Computed values

Task: estimate the GGA-PBEsol result for Cu3Pd5 in I4/mmm (on the lattice of Cu3Ni5).
Answer: DOS within ~0.2 eV of E_F 0.619 states/eV per atom

Task: estimate the GGA-PBEsol result for a 2D form of V2SiO2.
Answer: net magnetization 0.2 μB per atom

Task: estimate the GW (G0W0 from PBEsol) result for ZrSiO4 in P-4m2.
Answer: calculated direct gap E_g,dir 3.813 eV

Q: What does PBE+D3(BJ) give for FeSe2 in Pa-3?
A: The θ_D from elastic constants is 500.3 K.
Measurements on FeSe2 (Pnnm) find a Debye temperature of 366 K (calorimetric, near 0 K, from T^3 law).

Task: estimate the AM05 result for LiAgF2 in Cm (-2.4% uniaxial strain along [100]).
Answer: m_e* 0.76 m₀

Q: What does EAM (force field) give for intermetallic Ni2Cu3Al3 in C2/m (+1.5% biaxial strain in the (010) plane)?
A: The average volume per atom is 14 Å^3/atom.

Task: estimate the PET-OMat-S (machine-learned potential) result for TaOS in Cmmm (at 8 GPa).
Answer: average volume per atom 15 Å^3/atom

Task: estimate the r²SCAN result for ordered Si0.375Ge0.625 in Pmm2 (+1.5% biaxial strain in the (100) plane, other dimensions held).
Answer: mean nearest-neighbour distance 2.419 Å, minimum first-shell distance around Ge 2.422 Å and maximum first-shell Ge–neighbour separation r_max 2.476 Å

Task: estimate the PET-MAD-S 1.6 (machine-learned potential) result for Hg2AsBr in P3m1.
Answer: lowest Γ-point phonon frequency excluding acoustic modes (imaginary reported as negative) 12.16 cm⁻¹

Q: What does DFT-LDA give for β-molybdenum digermanide (+1% biaxial strain in the (001) plane, other dimensions held)?
A: The DOS within ~0.2 eV of E_F is 0.278 states/eV per atom and the avg. Fermi velocity v_F is 3.819 10⁵ m/s.

Q: What does DFT-LDA give for NaI (sodium iodide) in I41/amd (remark: doubtful: it includes the strain energy of another functional's geometry)?
A: The energy relative to the rock-salt phase is 145.1 meV/atom.

Q: What does GGA-PBEsol give for ordered Sc0.5In0.5N in P4/mmm (remark: without LO-TO splitting)?
A: The top zone-centre optical mode is 510 cm⁻¹.

Task: estimate the PET-OMat-S (machine-learned potential) result for ThGeSe in I4/mmm (+2.4% uniaxial strain along [100]).
Answer: average volume per atom 25 Å^3/atom

Task: estimate the r²SCAN result for Cs2Mn2Sb2O7 in Imm2.
Answer: largest on-site spin moment 3.730 μB

Task: estimate the r²SCAN result for rock-salt lanthanum nitride in Fm-3m.
Answer: ρ_calc 6.823 g/cm^3, mean nearest-neighbour distance 2.650 Å, length of lattice vector a 5.300 Å and La-site bond length averaged over the 6 nearest neighbours 2.650 Å
Measurements on it find a density of 6.73 g/cm³ and a = 5.293 Å (rocksalt (NaCl)).

Q: What does r²SCAN+rVV10 give for ordered Ge2.5Si0.5N4 in R-3m (+1% biaxial strain in the (0001) plane) (remark: doubtful: it includes the strain energy of another functional's geometry)?
A: The energy difference ΔE with respect to the unstrained lattice is 2.664 meV/atom.

Q: What does GGA-PBEsol give for yttrium aluminum nitride (YAlN2) in P4/mmm?
A: The m_e* is 0.10 m₀.

Q: What does GGA-PBEsol give for L12 Fe3Pd in Pm-3m?
A: The B_0 is 194 GPa.

Q: What does Tersoff (force field) give for GeSi2 in I-4m2 (+1% biaxial strain in the (001) plane)?
A: The energy difference ΔE with respect to the unstrained lattice is 1.909 meV/atom and the avg. in-plane stress (+ = tension) is 1.455 GPa.

Task: estimate the LDA (VWN) result for LiGaBr4 (lithium tetrabromogallate) in Cmmm (on the lattice of LiAlBr4).
Answer: m_e* 0.26 m₀

Task: estimate the rSCAN result for K2SrH2Br2 in P4/mmm (at 8 GPa).
Answer: calculated direct gap E_g,dir 3.047 eV

Q: What does GGA-PBEsol give for InGaNSb in R3m?
A: The avg. Fermi velocity v_F is 5.282 10⁵ m/s.

Task: estimate the r²SCAN+rVV10 result for SbFeO3 in R3m (+0.75% uniaxial strain along [0001]).
Answer: net magnetization 0.0 μB per atom

Q: What does PBE+U give for KAlV3O8 in Cm?
A: The E_f is -2.6 eV/atom.